formula; symmetry; system; functional; bulk modulus [GPa]; experimental value
Cd1 Hg1 Mg1 Se3; #156; -; r²SCAN; 50; -
C1 Ge4 Pb1 Si4; #44; -; MACE-MPA-0 (machine-learned potential); 70; -
Hf2 Mo1 Si2 Ti1; #11; -; MACE-MPA-0 (machine-learned potential); 177; -
elemental selenium (Se); #152; -; PBE+D4; 30; bulk modulus = 9 GPa
Cd1 Te3 Zn2; #8; Cm order with 44% unlike pairs; Stillinger-Weber (force field); 52; -
Pt1 Si1 Ti1; #216; on the lattice of TiNiSi; PBE+SOC; 326; -
Hg1 Mg5 S6; #156; -; PET-OMat-S (machine-learned potential); 54; -
TaVRe; Imma; -; PET-OMAD-S (machine-learned potential); 238; -
Hg4 S3 Te1; #156; -; PET-MAD-S 1.6 (machine-learned potential); 49; -
cubic zirconium(III) nitride; -; -; GGA-PBE; 253; bulk modulus = 216 GPa (single crystal, from measured single-crystal elastic constants)
InN; F-43m; -; PET-OMat-S+D3(BJ) (machine-learned potential); 126; InN (wurtzite, P63mc): bulk modulus = 139 GPa (from measured elastic constants)
τ-MnAl; P4/mmm; -; GGA-PBE; 131; -